DFT results

PBE+U run on CaCrB3O7 in Cmme finished: largest local magnetic moment (spin contribution) = 2.950 Bohr magnetons
BLYP run on VK2CS in P-6m2, no. 187 (remark: without LO-TO splitting) finished: top zone-centre optical mode = 478 cm-1
PBE+D3(BJ) run on AlCu2Ag in P3m1, no. 156, on the lattice of AgCu2Sn finished: calculated band gap = 0.00 eV
DFT (PBEsol) run on 3R-calcium disilicide in R-3m, no. 166, +2.4% biaxial strain in the (0001) plane (remark: without LO-TO splitting) finished: top zone-centre optical mode = 391 cm-1 [experiment: unstrained CaSi2 (layered Zintl phase, R-3m): highest zone-centre phonon = 415 cm⁻¹ (powder, Raman spectroscopy)]
PBE+D4 run on CuHgSTe in P3m1, no. 156 finished: ΔE_f = -0.08 eV per atom
GFN1-xTB (tight binding) run on Sn4Ge9Si3 in P3m1, +1.5% uniaxial strain along [0001] finished: strain energy = 1.759 meV atom⁻¹, stress along the uniaxial loading direction (positive for tension) = 1.383 GPa
DFT (PBEsol) run on ferroelectric CDP, -2.4% biaxial strain in the (001) plane, other dimensions held finished: mean nearest-neighbour distance = 1.442 Å, shortest P nearest-neighbour distance = 1.514 Å, maximum first-shell bond length around phosphorus = 1.566 Å
r2SCAN meta-GGA run on Mg3ZnO4 in Pm-3m, +1.2% shear strain between [001] and [110] finished: strain energy = 0.592 meV atom⁻¹, shear stress τ = 1.675 GPa
DFT-LDA run on zirconium titanate (ZrTiO4) in P21, no. 4 (remark: doubtful) finished: directional harmonic mean hole mass ⟨1/m_h*⟩⁻¹ = 1.600 mₑ
DFT (PBE) run on Zr3Hf2O10 in I4/mmm, no. 139 finished: min. optical phonon freq. at Γ (imag. as negative) = 41.15 cm-1
rigid-ion Morse (force field) run on Ti3Sr2BaO9 in Cmmm, no. 65, +2% biaxial strain in the (001) plane finished: strain energy = 6.855 meV atom⁻¹, mean biaxial stress (tension positive) = 4.322 GPa
HSE06 hybrid DFT run on α-quartz germanium oxide in P3221, no. 154 finished: calculated band gap = 5.31 eV [experiment: band gap = 6.6 eV (hexagonal, quartz type)]
r2SCAN meta-GGA run on HfZrC2 in R-3m (remark: doubtful: it includes the strain energy of another functional's geometry) finished: ΔE_f = -1.12 eV per atom
DFT (PBE) run on Co8Ti6Be15 in Fm-3m, no. 225 finished: largest local magnetic moment (spin contribution) = 0.000 Bohr magnetons
PET-OMAD-S (machine-learned potential) run on Ga3AlP4 in P-43m, no. 215, +3% biaxial strain in the (001) plane finished: strain energy = 12.92 meV atom⁻¹, mean biaxial stress (tension positive) = 3.311 GPa
AM05 run on copper aluminum telluride (CuAlTe2) in Amm2, no. 38 (remark: doubtful: it includes the strain energy of another functional's geometry) finished: ΔE_f = -0.03 eV per atom